Calculated properties

With HSE12+SOC, we obtain for HfZrMoZn (P4mm, #99) a computed E_gap of 0.00 eV.

With HSE06 hybrid DFT, we obtain for a (100)-cut slab of FePtNi (about 8 Å thick (on the ordered crystal's own axes), with Pd for the outermost Fe) a computed E_gap of 0.00 eV.

Calculations on a (100) slab of Sn₂Si₃C₂Ge₃ (I-4m2, #119) (3.7 Å film) with vdW-DF3-opt1 (remark: doubtful) yield a density of states within about 0.2 eV of the Fermi energy of 0.357 states/eV per atom.

Calculations on a neutral vacancy on the Cr sublattice in Mo₄Cr₃ (P6/mmm, #191) (28-atom cell, Cr-rich) with r2SCAN+rVV10 yield a defect formation enthalpy ΔHf of 2.55 eV.

Calculations on TiTaNb (I4mm, #107) with DFT (PBEsol) yield a frequency of the lowest Γ-point optical mode (negative values denote imaginary frequencies) of 147.1 1/cm.

With DFT (PBEsol), we obtain for a (001) film of MnAl2Ge (about 8 Å thick (on the ordered crystal's own axes), with In for the outermost Al) a WF of 4.29 eV.

Calculations on Co10MoWSi8 (I4/mmm) with MACE-MPA-0 (machine-learned potential) yield a formation energy per atom of -0.41 eV per atom.

Calculations on rock-salt LuSe (Fm-3m) with r2SCAN meta-GGA yield a density of states within about 0.4 eV of the Fermi energy of 0.425 states/eV per atom.

With HSE12, we obtain for a freestanding sheet of tin(II) chloride (SnCl₂) (C2/m, #12) (2 layers) (remark: doubtful: the cells may differ in a second way, such as a distortion that only some of them made, so their differences needn't come from the stated change) an ionization energy of 7.03 eV. When SnCl2 (Pnma) is measured, the ionisation energy is 6.6 eV (film, UPS).

With HSE06 hybrid DFT, we obtain for a (101) slab of SrRh₂Sn₂ (I4/mmm, #139) (12.3 Å film) (remark: doubtful: it includes the strain energy of another functional's geometry) a specific surface energy of 1.20 J m-2.

Calculations on a neutral native vanadium interstitial in MgInVCl₆ (P312, #149) (27-atom cell) with DFT-LDA yield a density of states within about 0.4 eV of the Fermi energy of 0.400 states/eV per atom, a spin polarisation of the electronic states near the Fermi level of 100 %, a cell spin magnetic moment of 11 Bohr magnetons and a maximum site-projected spin moment of 2.592 Bohr magnetons.

Calculations on substitutional Pd on the Ir site (site 1 of 2) in Y₂Ir₄RhB₄ (Fmmm, #69) (1 in 12) with r2SCAN meta-GGA yield a density of states within about 0.4 eV of the Fermi energy of 0.297 states/eV per atom.